formula  space group  system  experiment  method  remark  result
Pd2V5Nb5  Pmma  (2+2) SL  -  r2SCAN  -  reflectance at 589 nm 63.01 %; refractive index at 589 nm 3.197; refractive index at 193 nm 0.945; extinction coefficient at 193 nm 2.590
NbTaTi6  P21/m  (2+2) SL  -  TASK  -  calculated band gap 0.0 eV
Co4Pd  Immm  -  -  MACE-MPA-0 (machine-learned potential)  -  volume 12 Å³ per atom
PbCdAsP  I212121  (1+1) SL  -  PET-MAD-S 1.6 (machine-learned potential)  -  elastic Debye temperature 201.1 K
FeMoTa2  P4/mmm  -  -  TM  -  density of states within about 0.4 eV of the Fermi level 0.687 states/eV per atom; spin polarisation near the Fermi level 19.10 %; largest spin moment on one atom 0.938 μB
Ag4Y2AlLa  P4/nmm  (2+2) SL  -  r2SCAN  -  density of states within about 0.4 eV of the Fermi level 0.654 states/eV per atom
Mg2PbSnSe2Te2  P3m1  (2+2) SL  -  PBEsol  -  formation energy -0.6 eV per atom
Hf4CN2  I-4m2  -  -  PBEsol  -  density of states within about 0.4 eV of the Fermi level 0.479 states/eV per atom
SnS  P21/m  -  SnS (herzenbergite, Pnma): density 5.2 g/cm³ (from X-ray cell)  r2SCAN+rVV10  -  lattice constant a 4.253 Å; lattice constant b 4.016 Å; lattice constant c 5.979 Å; density 5.161 g/cm³; mean distance to the nearest neighbour 2.624 Å; β of the conventional cell 108.2 °
NiAs-type SnIr  P63/mmc  -  -  SOGGA  -  density of states within about 0.4 eV of the Fermi level 0.445 states/eV per atom
InSb2Se  -  freestanding sheet  -  r2SCAN+D3(BJ)  -  density of states within about 0.2 eV of the Fermi level 0.581 states/eV per atom
Fe3Al  Pm-3n  -  Fe3Al (Fm-3m): saturation moment per atom 1.3 μB  LDA  -  magnetic moment 1.4 μB per atom
W3Mo3Ta2  Pmmm  (1+1) SL  -  PET-OMAD-S (machine-learned potential)  -  formation energy -0.1 eV per atom
KInO2  P63/mmc  -  -  LDA (VWN)  doubtful  hole mass (harmonic mean over directions) 1.704 m_e
AgKBr2  Pmmm  (3+3) SL  -  PBEsol  -  density 4.493 g/cm³; mean distance to the nearest neighbour 2.914 Å; lattice constant a 4.204 Å; lattice constant b 6.236 Å; lattice constant c 12.97 Å; mean distance from K to its 6 nearest neighbours 3.189 Å
AlGaSe3  Pmm2  1 + 1 superlattice  -  HSE06  -  density 4.334 g/cm³; mean distance to the nearest neighbour 2.371 Å; lattice constant a 3.858 Å; lattice constant b 11.69 Å; lattice constant c 5.667 Å; mean distance from Ga to its 4 nearest neighbours 2.429 Å
MnZrGeC  P-6m2  -  -  MS1  doubtful: it includes the strain energy of another functional's geometry  formation energy -0.4 eV per atom
TaNbRu2Co2Pt2  Pmmm  2 + 2 superlattice  -  MACE-MPA-0 (machine-learned potential)  -  volume 14 Å³ per atom
Mg4ZnHgAs4  P3m1  1 + 1 superlattice  -  HSE06  -  onset of strong absorption (10 per μm) 2.030 eV; reflectance at 589 nm 38.90 %; refractive index at 589 nm 4.226; extinction coefficient at 589 nm 0.598; refractive index at 193 nm 1.324; extinction coefficient at 193 nm 2.617
PdGa  Pm-3m  -  -  r2SCAN  -  calculated band gap 0.0 eV
RhSrO  P42/mmc  -  -  PBEsol+DMFT  -  largest lasting moment of a d shell in the paramagnet 0.359 μB; largest instantaneous moment of a d shell 1.206 μB; mass enhancement of the quasiparticles 1.485
PdNiCo2Hf4  Pmm2  (2+2) SL  -  PBEsol  -  formation energy -0.5 eV per atom
PtTi2  I4/mmm  -  -  PBEsol  -  volume 16 Å³ per atom
γ′-Co3Ta  -  -  -  BLYP  -  density of states within about 0.4 eV of the Fermi level 1.002 states/eV per atom
Fe4Ti2SiGe  P4/nmm  2 + 2 superlattice  -  SCAN+rVV10  -  hole mass (harmonic mean over directions) 0.453 m_e
Pt6SnPb  Fm-3m  1 + 1 superlattice  -  r2SCAN  -  formation energy -0.2 eV per atom
Pb2Cs2AsP  R3m  (1+1) SL  -  LAK  -  calculated band gap 0.7 eV
CeSeCl  P4/nmm  -  -  BEEF-vdW  -  magnetic moment 0.3 μB per atom
HfZrTi2Ir2  Imm2  1 + 1 superlattice  -  r2SCAN  -  formation energy -0.9 eV per atom
NiCoHf2  Amm2  -  -  LDA  -  density of states within about 0.4 eV of the Fermi level 0.755 states/eV per atom
VNbTe4  P-3m1  (1+1) SL  -  r2SCAN+D3(BJ)  -  density of states within about 0.4 eV of the Fermi level 0.636 states/eV per atom; spin polarisation near the Fermi level 40.46 %; largest spin moment on one atom 1.648 μB
MgCu2-type V2Zr  -  -  Young's modulus 54.5 GPa (resonant ultrasound spectroscopy)  PBEsol  -  density of states within about 0.4 eV of the Fermi level 1.803 states/eV per atom; shear modulus (Hill average) 13.51 GPa; Young's modulus (Hill average) 39.37 GPa; elastic constant C11 175.5 GPa; elastic constant C12 139.1 GPa; elastic constant C44 11.05 GPa